Computed values

compound  symmetry  case  theory  mean atomic volume [Å³/atom]  lab value
SrN6  Fddd  at 5 gigapascals  AM05  13.7  -
Ta2AgLiSe6  R3  -  MACE-MPA-0 (machine-learned potential)  22.9  -
ordered ZrSe0.75S1.25  Cm  -  r2SCAN+D3(BJ)  24.2  -
Ti2Te3  R-3m  -  rVV10  26.8  -
Al4BP4Sb  R3m  at 3 gigapascals  r²SCAN  19.7  -
InTlNa2Br4  P2/m  under uniaxial strain of -1.5% in the [100] direction  GGA-PBEsol  30.2  -
cubic CdS  F-43m  +1% (110) biaxial strain  GGA-PBEsol  25.0  unstrained CdS (F-43m): volume 24.81 Å³/atom (diffraction)
AlErO3  R-3c  -  r²SCAN  10.0  -
half-Heusler IrZrAs  F-43m  -  r²SCAN  19.1  -
NaLi2Bi  R3m  -  SG4  25.3  -
YLaCu  Cmcm  -  HSE06  28.6  -
Zr6Sn2O  Fm-3m  -  GGA-PBEsol  19.5  -
NaIn2Br3  Immm  -  BLYP  37.2  -
Sn3Ti2S7Se3  P3m1  under uniaxial strain of -1.5% in the [11-20] direction  PET-OMAD-S+D3(BJ) (machine-learned potential)  20.1  -
Pb5C4Ge  I-4m2  +1% (001) biaxial strain  GGA-PBEsol  21.0  -
NiNb2  I4/mcm  -  r2SCAN+rVV10  15.5  -
Fe2Co  P-3m1  -  HSE12  12.2  -
CdI2-type GeI2  P-3m1  -  LDA  33.0  GeI2 (P-6m2): volume 32.94 Å³/atom (diffraction)
Pd2HfAg  P4/mmm  -  MACE-MPA-0 (machine-learned potential)  17.3  -
C3IN  P21/m  -  r2SCAN+D3(BJ)  21.1  -
YZnP  P-6m2  -  GGA-PBEsol  17.8  -
In3AgAs2Te2  P-4m2  -  GGA-PBEsol  30.6  -
Mo2Ti  Fd-3m  -  optB88-vdW  16.9  -
SnCrGe  I4mm  -  SCAN  16.0  -